Calculated properties

When MgCdSe₂ (space group R3̄m) is calculated with r²SCAN, the V/N is 22 Å³ per atom.

We ran HSE on TiV₅C₄ (space group P4/m) and found that its V/N is 9 Å³ per atom.

We ran PBEsol+D3 on rutile magnesium fluoride (space group P4₂/mnm) (-3% (001) biaxial strain) and found that its V/N is 10 Å³ per atom. Experimentally, unstrained MgF2 (P42/mnm) has a volume of 10.87 Å³/atom (diffraction).

When Rh₂Pt₃Cu₂ (space group R3m) (8 GPa) is calculated with r²SCAN, the V/N is 14 Å³ per atom.

We ran AM05 on AgCuZnSiTe₄ (space group I4̄) and found that its V/N is 28 Å³ per atom.

When LiSe (space group Cmce) is calculated with HSE, the V/N is 20 Å³ per atom.

We ran GGA-PBEsol on YGe₃ (space group Cmcm) (+1% (100) biaxial strain) and found that its V/N is 20 Å³ per atom.

When HgGeSe (space group Pmn21) is calculated with r²SCAN (remark: doubtful: it relaxed to a cell whose proportions differ from the given one's by over 8%), the V/N is 27 Å³ per atom.

When SnSc₆Te₁₀ (space group R3̄m) is calculated with r2SCAN+D3(BJ), the V/N is 30 Å³ per atom.

When Ba₂Sr₂Se₃Te (space group I4/mmm) (8 GPa) is calculated with GGA-PBEsol, the V/N is 30 Å³ per atom.

When Ga₂AlB₂As₅ (space group Cm) is calculated with r²SCAN, the V/N is 19 Å³ per atom.

We ran SevenNet-0 (machine-learned potential) on ZrNi2Cu (space group I4/mmm) and found that its V/N is 14 Å³ per atom.

When V₂GeO₆ (space group C2/m) (AFM stacking of FM (010) layers) is calculated with r²SCAN, the V/N is 10 Å³ per atom.

We ran r²SCAN on MgZnSeTe (space group R3m) and found that its V/N is 28 Å³ per atom.

We ran HSE06+D3(BJ) on C₁₀H₂I₂O₂S₂ (space group P2₁/c) (1.5 GPa) and found that its V/N is 15 Å³ per atom. Experimentally, C10H2I2O2S2 (P21/c) at ambient pressure has a volume of 16.37 Å³/atom (93 K, diffraction).

We ran PET-OMat-S (machine-learned potential) on CsRbPdSe₂ (space group C2/m) (C2/m ordered phase, 71% dissimilar pairs) and found that its V/N is 32 Å³ per atom.

We ran r2SCAN+D3(BJ)-ATM on thoreaulite (Ta₂SnO₆) (-1% [010] uniaxial strain) and found that its V/N is 13 Å³ per atom. As measured, unstrained Ta2SnO6 (Cc) has a volume of 12.85 Å³/atom (diffraction).

When V₆WSi (space group Pm3̄) is calculated with GGA-PBEsol, the V/N is 13 Å³ per atom.

When CdHg₂ZnTe₄ (space group P4̄m2) is calculated with r²SCAN, the V/N is 34 Å³ per atom.

When BaFeTeO₆ (space group P312) is calculated with mBEEF, the V/N is 15 Å³ per atom.

When Ca2CuF8 (space group C2/m) (+2% biaxial strain in the (010) plane) is calculated with r²SCAN, the V/N is 13 Å³ per atom.

We ran r2SCAN+D3(BJ) on 3R-Lu₂CCl₂ and found that its V/N is 20 Å³ per atom.

We ran vdW-DF3-opt1 on AuCoS2 (space group P2/c) and found that its V/N is 16 Å³ per atom.

We ran rMS-RPBEl on G-phase MnAl₁₂ and found that its V/N is 16 Å³ per atom.

When C₅H₄N₂O₃S₂ (space group P1̄) (2 GPa) is calculated with r2SCAN+rVV10, the V/N is 10 Å³ per atom. Measurements on C5H4N2O3S2 (P-1) at ambient pressure find a volume of 11.38 Å³/atom (293 K, diffraction).

We ran r²SCAN on AgAuNiSn (space group P3m1) (10 GPa) and found that its V/N is 16 Å³ per atom.

When Ga₃AlSe₂S₂ (space group P3m1) (+1.2% [11̄00] uniaxial strain) is calculated with r2SCAN+D3(BJ), the V/N is 23 Å³ per atom.

When TlInZn₂Bi₂ (space group Cm) is calculated with PET-OMAD-S (machine-learned potential), the V/N is 25 Å³ per atom.

When BaPd₂Cd (space group Pmmn) is calculated with r²SCAN, the V/N is 26 Å³ per atom.

We ran GGA-PBEsol on LiNbCl₆ (lithium hexachloroniobate) (space group R3̄) and found that its V/N is 23 Å³ per atom.

When HfZrTi₂Cr₂Ru₂ (space group P4̄m2) is calculated with GGA-PBEsol, the V/N is 15 Å³ per atom.

When AlB₂N₃ (space group P6₃mc) is calculated with GGA-PBEsol, the V/N is 7 Å³ per atom.